Computed values

[DFT (r2SCAN)] hexagonal Rb3Cr2Cl9 [P6_3/mmc], W_Cr, 1/4 substitution: lattice constant a = 7.056 Å, lattice parameter c = 17.75 Å, average nearest-neighbor distance at the 6-coordinate dopant site = 2.435 Å, ΔV_atom/V_atom = 0.740 %
[DFT-PBEsol] TiTa2NbC4 [P2/m]: lattice constant a = 5.398 Å, length of lattice vector b = 3.121 Å, lattice parameter c = 5.404 Å
[rev-vdW-DF2] hexagonal hafnium disulfide (HfS2) [P6_3/mmc]: lattice constant a = 3.513 Å, lattice parameter c = 12.33 Å, density = 6.114 g/cc, mean nearest-neighbor separation = 2.562 Å, average spacing between adjacent layers = 6.165 Å; vs lab value: HfS2 (hexagonal, P-3m1): density 6.03 g/cm³ (theoretical density)
[DFT-PBE] trigonal SnSi2Ge3 [P3m1], B_Si (site 2 of 4), 1/12 substitution: lattice constant a = 4.032 Å, lattice parameter c = 20.30 Å, average nearest-neighbor distance at the 4-coordinate dopant site = 2.181 Å, ΔV_atom/V_atom = -2.785 %
[DFT (r2SCAN)] CdIn2S4 [Ama2], Ge substituting for In (site 1 of 2), 1 in 8: lattice constant a = 8.135 Å, length of lattice vector b = 8.032 Å, lattice parameter c = 11.21 Å, average nearest-neighbor distance at the 4-coordinate dopant site = 2.398 Å, ΔV_atom/V_atom = -0.433 %
[DFT (r2SCAN)] monoclinic Hg2ZnTe3 [C2]: lattice constant a = 7.397 Å, length of lattice vector b = 4.868 Å, lattice parameter c = 10.33 Å
[DFT (r2SCAN)] skutterudite iridium triantimonide: lattice constant a = 9.327 Å; vs lab value: a = 9.253 Å (skutterudite, 298 K)
[DFT-PBE] D019 Ti3Sn [P6_3/mmc]: lattice constant a = 5.912 Å, lattice parameter c = 4.757 Å, density = 6.051 g/cc, mean nearest-neighbor separation = 2.916 Å, shortest interatomic distance = 2.906 Å; vs lab value: a = 5.93, c = 4.77 Å (DO19), density 6 g/cm³
[DFT-PBEsol] MgZn3O4 [Pm], Al substituting for Zn (site 2 of 3), 1 in 12: lattice constant a = 5.188 Å, length of lattice vector b = 3.246 Å, lattice parameter c = 5.609 Å, average nearest-neighbor distance at the 4-coordinate dopant site = 1.801 Å, ΔV_atom/V_atom = 0.057 %
[DFT-PBE] In5GaSe6, sheet: lattice constant a = 6.995 Å, mean nearest-neighbor separation = 2.619 Å, height difference Δz between the highest and lowest atoms = 5.286 Å, average distance from In to its 4 nearest neighbors = 2.707 Å
[DFT-PBE] cubic sodium sulfide: lattice constant a = 6.559 Å, density = 1.837 g/cc, mean nearest-neighbor separation = 2.840 Å, shortest interatomic distance = 2.840 Å; vs lab value: a = 6.526 Å (antifluorite), density 1.856 g/cm³ (293 K)
[DFT (r2SCAN)] trigonal MgZn2O3 [P3m1], La_Mg (site 1 of 2), 1/6 substitution: lattice constant a = 3.318 Å, lattice parameter c = 15.60 Å, average nearest-neighbor distance at the 4-coordinate dopant site = 2.302 Å, ΔV_atom/V_atom = 4.603 %
[DFT-PBE] rhombohedral ordered NiGe0.25Si0.75 [R3], Ag_Ni (next to 1 Ge, 6 Ni and 6 Si), 1/16 substitution: lattice constant a = 6.473 Å, lattice parameter c = 8.165 Å, average nearest-neighbor distance at the 13-coordinate dopant site = 2.747 Å, ΔV_atom/V_atom = 3.071 %
[DFT-PBEsol] monoclinic GeSi2N4 [Pm], B_Si (site 1 of 4), 1/8 substitution: lattice constant a = 7.693 Å, length of lattice vector b = 2.939 Å, lattice parameter c = 7.710 Å, average nearest-neighbor distance at the 4-coordinate dopant site = 1.610 Å, ΔV_atom/V_atom = -2.443 %
[DFT-PBE] ordered W0.5Mo0.5Te2, Sc_Mo in a sheet, 1/6 substitution: lattice constant a = 3.498 Å, length of lattice vector b = 6.420 Å, height difference Δz between the highest and lowest atoms = 4.207 Å, average nearest-neighbor distance at the 8-coordinate dopant site = 3.042 Å, relative change in area per atom = 1.518 %
[DFT (LDA)] tetragonal CuZnO2 [P-4m2], at a (001) biaxial strain of +1%: lattice constant a = 3.204 Å, lattice parameter c = 8.624 Å
[DFT-PBE] hexagonal Ta2NbN3 [P-6]: lattice constant a = 5.234 Å, lattice parameter c = 2.921 Å
[DFT-PBEsol] rhombohedral ordered In0.5Al0.5P0.5As0.5 [R3m]: lattice constant a = 4.073 Å, lattice parameter c = 20.09 Å, density = 4.277 g/cc, mean nearest-neighbor separation = 2.470 Å, shortest interatomic distance = 2.442 Å
[DFT (r2SCAN)] L12 LaTl3, Hg_Tl, 1/24 substitution: lattice constant a = 4.859 Å, average nearest-neighbor distance at the 12-coordinate dopant site = 3.416 Å, ΔV_atom/V_atom = -0.298 %
[DFT-PBE] WO3 [P4/nmm], Ta substituting for W, 12.5% Ta: lattice constant a = 5.395 Å, lattice parameter c = 3.972 Å, average nearest-neighbor distance at the 5-coordinate dopant site = 1.948 Å, ΔV_atom/V_atom = 0.801 %
[DFT-PBE] trigonal PtAuSn2 [P-3m1], Al_Sn, 1/18 substitution: lattice constant a = 4.265 Å, lattice parameter c = 5.580 Å, average nearest-neighbor distance at the 6-coordinate dopant site = 2.688 Å, ΔV_atom/V_atom = -1.117 %
[DFT-PBE] rhombohedral Fe4Co [R-3m]: lattice constant a = 4.027 Å, lattice parameter c = 12.34 Å, density = 8.115 g/cc, mean nearest-neighbor separation = 2.454 Å, shortest interatomic distance = 2.447 Å
[DFT-PBEsol] NbSiAs, (100) film, thickness: approx. 10 Å: lattice constant a = 3.475 Å, length of lattice vector b = 7.877 Å, mean nearest-neighbor separation = 2.564 Å, height difference Δz between the highest and lowest atoms = 8.692 Å
[DFT (LDA)] rhombohedral Ga2GeTe [R3m]: lattice constant a = 4.153 Å, lattice parameter c = 20.47 Å, density = 5.534 g/cc, mean nearest-neighbor separation = 2.491 Å, shortest interatomic distance = 2.417 Å
[DFT (r2SCAN)] GaAl2As3 [Imm2]: lattice constant a = 4.014 Å, length of lattice vector b = 12.04 Å, lattice parameter c = 5.671 Å, density = 4.223 g/cc, mean nearest-neighbor separation = 2.456 Å, shortest interatomic distance = 2.455 Å
[DFT-PBEsol] trigonal Nb4WCN4 [P3m1], P_N (site 2 of 4), 1/16 substitution: lattice constant a = 2.956 Å, lattice parameter c = 14.38 Å, average nearest-neighbor distance at the 6-coordinate dopant site = 2.332 Å, ΔV_atom/V_atom = 2.376 %
[PBE+D3(BJ)] α-SnO [P4/nmm]: lattice constant a = 3.837 Å, lattice parameter c = 4.758 Å, density = 6.386 g/cc, mean nearest-neighbor separation = 2.241 Å, average spacing between adjacent layers = 4.758 Å; vs lab value: a = 3.802, c = 4.836 Å (tetragonal), density 6.45 g/cm³ (tP4)
[DFT-PBEsol] monoclinic MnSbSe2I [C2/m]: lattice constant a = 13.09 Å, length of lattice vector b = 4.002 Å, lattice parameter c = 9.851 Å, density = 5.942 g/cc, mean nearest-neighbor separation = 2.662 Å, β (conventional cell) = 91.58 degrees; vs lab value: a = 13.319, b = 4.036, c = 10.105 Å (153 K, X-ray diffraction, on the paper's own axes)
[DFT-PBE] cubic RuRhAgAl [F-43m]: lattice constant a = 6.182 Å, density = 9.524 g/cc, mean nearest-neighbor separation = 2.677 Å, shortest interatomic distance = 2.677 Å
[DFT-PBEsol] cubic InSn [Pm-3m], Zn_In, 1/16 substitution: lattice constant a = 3.723 Å, average nearest-neighbor distance at the 8-coordinate dopant site = 2.989 Å, ΔV_atom/V_atom = -0.898 %
[DFT-PBE] orthorhombic InGaAlP3 [Imm2], Sn_P (next to 2 Al and 2 In), 1/15 substitution: lattice constant a = 3.963 Å, length of lattice vector b = 4.049 Å, lattice parameter c = 17.31 Å, average nearest-neighbor distance at the 4-coordinate dopant site = 2.689 Å, ΔV_atom/V_atom = 2.529 %
[DFT-PBEsol] orthorhombic zirconium diphosphide (ZrP2) [Pnma]: lattice constant a = 6.425 Å, length of lattice vector b = 3.478 Å, lattice parameter c = 8.728 Å; vs lab value: a = 6.493, b = 3.512, c = 8.743 Å (distorted PbCl2 type, orthorhombic, Pnma setting, powder XRD, on the paper's own axes)